First-principles data

Calculations on ZnO [F-43m] (+3% biaxial strain in the (111) plane) with GW (G0W0@PBE) yield a calculated Eg of 1.57 eV. Experimentally, unstrained ZnO (zinc blende, F-43m) has a band gap of 3.27 eV.
With DFT-HSE06, we obtain for AuCaP [No. 216] a calculated Eg of 0.00 eV.
With DFT-r2SCAN, we obtain for RuB2-type B₂Os (+2.4% biaxial strain in the (010) plane) a calculated Eg of 0.00 eV. In experiments on unstrained B2Os (Pmmn), the band gap is 0 eV (a metal, no gap).
Calculations on CuPt [No. 141] with DFT-PBEsol yield a calculated Eg of 0.00 eV.
With WC, we obtain for wurtzite HgTe [No. 186] a calculated Eg of 0.00 eV. In the lab, HgTe (phase not stated) shows a band gap of 0.0 eV (zero-gap material).
With GLLB-SC, we obtain for B3N2P [I-4m2] a calculated Eg of 1.88 eV.
With WC, we obtain for defect chalcopyrite Ga₂HgSe₄ a calculated Eg of 0.95 eV. Experimentally, it has a band gap of 1.95 eV (300 K, unpolarized, optical absorption).
Calculations on ordered Al₀.₅In₀.₅N [No. 166] (on the lattice of ScInN2) with DFT-HSE06 yield a calculated Eg of 1.83 eV. In experiments on Al0.5In0.5N (alloy, wurtzite, P63mc), the optical gap is 2.56 eV (film, sputtered on sapphire, degenerate n-type 10^20-10^21 cm-3, Burstein-Moss shifted).
Calculations on GeSiC2 [P-4m2] with WC yield a calculated Eg of 1.41 eV.
With DFT (LDA), we obtain for AlRh [No. 166] a calculated Eg of 0.00 eV.
With WC, we obtain for TaNbN [P4/nmm] a calculated Eg of 0.00 eV.
Calculations on ordered Cd₀.₅Hg₀.₅S [No. 156] with GW (G0W0@PBE) yield a calculated Eg of 0.72 eV.
With DFT-PBEsol, we obtain for N₃NbTa₂ [No. 155] (+2.4% biaxial strain in the (0001) plane) a calculated Eg of 0.00 eV.
Calculations on AlB2-type B₂Nb (+2% uniaxial strain along [11-20]) with DFT-PBEsol yield a calculated Eg of 0.00 eV. Experiment gives unstrained B2Nb (P6/mmm) a band gap of 0 eV (a metal, no gap).
Calculations on ZnTe [F-43m] with HSE06@PBE yield a calculated Eg of 2.21 eV. Experimentally, ZnTe (F-43m) has a band gap of 2.2 eV (approximate).
Calculations on NaS₂Tl [No. 166] with DFT-r2SCAN yield a calculated Eg of 1.04 eV.
Calculations on wurtzite AsB with HSE06@PBE yield a calculated Eg of 1.77 eV. In experiments on AsB (cubic (zinc blende), F-43m), the band gap is 1.82 eV (single crystal, 300 K, UV-visible absorption).
Calculations on Zn3CdS4 [P-43m] with HSE06@PBE yield a calculated Eg of 2.93 eV. Measurements on Cd0.25Zn0.75S (alloy, P63mc) find a band gap of 3.2 eV (film, optical absorption).
Calculations on KLiS [No. 129] with DFT-HSE06 yield a calculated Eg of 4.24 eV.
With PBE+rVV10L, we obtain for 4H-Ag (at 2.5 GPa) a calculated Eg of 0.00 eV. Measurements on Ag (phase not stated) at ambient pressure find a band gap of 0 eV (a metal, no gap).
With rVV10, we obtain for D022 Al₃Ti [No. 139] a calculated Eg of 0.00 eV. When Al3Ti (phase not stated) is measured, the band gap is 0 eV (metallic, no gap).
Calculations on fluorite CdF2 [Fm-3m] (+0.8% biaxial strain in the (001) plane) with AM05 yield a calculated Eg of 2.93 eV. When unstrained CdF2 (Fm-3m) is measured, the band gap is 7.8 eV (an indirect gap, at an unstated temperature).
With DFT-r2SCAN, we obtain for B2 CuZn (+2% biaxial strain in the (111) plane, other dimensions held) a calculated Eg of 0.00 eV. Measurements on unstrained CuZn (Pm-3m) find a band gap of 0 eV (metallic, no gap).
Calculations on Li [Fm-3m] (+3.6% biaxial strain in the (110) plane, other dimensions held) with optB86b-vdW yield a calculated Eg of 0.00 eV. Experiment gives unstrained Li (bcc, Im-3m) a band gap of 0 eV (a metal, no gap).